Computed values

crystal, symmetry, system, theory, remark, volume [A^3/atom], measured
CsKH6SnO6, R3, -, SevenNet-0 (machine-learned potential), -, 12.3, -
trigonal selenium, "P3₂21, #154", -, DFT (PBE), doubtful: it relaxed to a cell whose proportions differ from the given one's by over 8%, 29.9, volume = 27.26 Å³/atom (diffraction)
MnP-type nickel monosilicide, "Pnma, #62", uniaxially strained by +1.2% along [001], DFT-LDA, -, 11.6, unstrained NiSi (Pnma): volume = 12.10 Å³/atom (diffraction)
CSi₃O₈, "Fmm2, #42", -, DFT-LDA, -, 15.2, -
BST50 (BaSrTi₂O₆), "Amm2, #38", under 4 GPa, rigid-ion Morse (force field), -, 12.2, -
GeSiN₂O, "Cc, #9", -, DFT (PBE), -, 13.2, -
TiPtS2Se2, P3m1, -, PBE+D3(BJ), -, 20.0, -
Mg₂Zn₂S₃Se, "P3m1, #156", -, DFT (PBE), -, 23.0, -
ZrTaNb₂N₄, "Pmm2, #25", (001) in-plane biaxial strain of -3%, r2SCAN meta-GGA, -, 10.5, -
Ga₃AlAs₄, "Cm, #8", (001) in-plane biaxial strain of +1%, GFN1-xTB (tight binding), -, 23.7, -
YTiO₃, "R3̄c, #167", -, DFT (PBE), -, 11.7, "YTiO3 (Pnma): volume = 11.47 Å³/atom (127 K, diffraction)"
ZnB₄Sn, "Pmmm, #47", -, DFT (PBEsol), -, 10.5, -
GeZn₂PAs, "P4mm, #99", -, PET-OMat-S (machine-learned potential), -, 20.9, -
CuZr, "Pm3̄m, #221", (111) in-plane biaxial strain of +1.5%, DFT (PBEsol), -, 17.2, -
Ta3PtSi4, Pm, -, DFT (PBEsol), -, 15.1, -
Co₂PtNiSi₄, "Pm, #6", (001) in-plane biaxial strain of -3%, MACE-MPA-0 (machine-learned potential), -, 12.4, -